DFT results

PBEsol run on K2NiH4 (I4/mmm) finished: c33 = 35.86 GPa, c44 = 7.82 GPa, Poisson's ratio (Voigt–Reuss–Hill average) = 0.283, longitudinal sound velocity v_l (polycrystalline) = 3.784 km s⁻¹, transverse wave speed c_T in a polycrystalline solid = 2.081 km s⁻¹, Debye temperature derived from elastic moduli = 269.3 K
GLLB-SC run on Cs2TlAlCl6 (Fm-3m) finished: reciprocal of the direction-averaged inverse hole effective mass = 1.440 m0
HSE06 run on trigonal PbHg3SSe3 (P3m1) finished: cell length a = 4.341 angstrom, c lattice constant = 15.14 angstrom, ρ = 7.243 g/cm³, average distance from each atom to its closest neighbor = 2.676 angstrom, shortest bond length from Pb to its first coordination sphere = 2.880 angstrom, maximum distance from Pb to its first-shell neighbors = 3.101 angstrom
PBEsol0 run on hexagonal Pb3Si3N8 (P-6), biaxially strained by -0.8% in the (0001) plane finished: computed lowest direct band-gap energy E_dir = 2.046 eV
r2SCAN run on trigonal In2Al4N3Sb3 (P3m1) finished: ρ = 5.426 g/cm³, average distance from each atom to its closest neighbor = 2.295 angstrom, cell length a = 3.216 angstrom, c lattice constant = 25.45 angstrom, average distance from the Sb site to the atoms in its nearest-neighbour shell = 3.062 angstrom
PBEsol run on monoclinic AgZnNbO4 (C2), C2-type ordering finished: volume = 12.3 Å³ per atom
r2SCAN run on monoclinic Ti3Si5Ge (C2) finished: volume = 14.3 Å³ per atom
r2SCAN run on cubic CrMn2Pt (Fm-3m), using the CrMn2Co cell parameters (remark: doubtful) finished: average distance from each atom to its closest neighbor = 2.547 angstrom, mean bond length between the Pt site and its 8 nearest neighbours = 2.547 angstrom
LDA run on tetragonal WMoGeSi3 (P4mm), biaxially strained by +0.75% in the (001) plane finished: near-Fermi-level density of states (DOS, window half-width ≈ 0.2 eV) = 0.112 states/eV per atom
LDA run on cubic K3ScF6 finished: computed E_gap = 6.35 eV
PET-OMat-S (machine-learned potential) run on rhombohedral Co2Cu3 (R-3m) finished: volume = 11.4 Å³ per atom
PBEsol run on tetragonal AgGaGeSe4 (I-4) finished: volume = 24.4 Å³ per atom
PBEsol run on cubic ScIn3N4 (Pm-3m) finished: Poisson's ratio (Voigt–Reuss–Hill average) = 0.255, longitudinal sound velocity v_l (polycrystalline) = 6.610 km s⁻¹, transverse wave speed c_T in a polycrystalline solid = 3.788 km s⁻¹, Debye temperature derived from elastic moduli = 544.2 K
HSE06 run on tetragonal NaAgTlAlS4 (I-4) finished: ρ = 4.161 g/cm³, average distance from each atom to its closest neighbor = 2.395 angstrom, cell length a = 5.972 angstrom, c lattice constant = 10.98 angstrom, mean bond length between the Na site and its 4 nearest neighbours = 2.697 angstrom
PBEsol run on FeSn2 (Fddd), spins ferromagnetic finished: volume = 18.3 Å³ per atom [observed: FeSn2 (I4/mcm): volume = 18.92 Å³/atom (295 K, diffraction)]
vdW-DF-cx run on UPdPt4 (F-43m) finished: formation enthalpy = -0.54 eV per atom
r2SCAN run on tetragonal LiAlSe2 (I-42d), uniaxial [100] strain of -0.8% finished: volume = 23.1 Å³ per atom
vdW-DF-C09 run on hexagonal LiTaO2 (P6_3/mmc) finished: formation enthalpy = -2.73 eV per atom
LDA run on ZrNb3O6 (R-3) finished: computed lowest direct band-gap energy E_dir = 1.152 eV
PBEsol run on MgZnMo2P4 (P-3m1) finished: near-Fermi-level density of states (DOS, window half-width ≈ 0.2 eV) = 0.240 states/eV per atom
LDA run on monoclinic MnSb4Se7 (C2/m), all spins aligned parallel finished: highest spin moment of any atom = 4.298 μB
r2SCAN run on delta-Pd2Al3, +2% strain along [1-100], no Poisson relaxation finished: average distance from each atom to its closest neighbor = 2.537 angstrom, shortest bond length from Al to its first coordination sphere = 2.527 angstrom, maximum distance from Al to its first-shell neighbors = 3.092 angstrom
LDA run on tetragonal MgY2Ni4Si3 (P-4m2), biaxially strained by +1% in the (110) plane finished: near-Fermi-level density of states (DOS, window half-width ≈ 0.2 eV) = 0.668 states/eV per atom
r2SCAN run on PbCdSnSe3 (Imm2) finished: ρ = 6.994 g/cm³, average distance from each atom to its closest neighbor = 2.882 angstrom, cell length a = 4.194 angstrom, b = 6.049 angstrom, c lattice constant = 12.64 angstrom, mean bond length between the Se site and its 6 nearest neighbours = 2.993 angstrom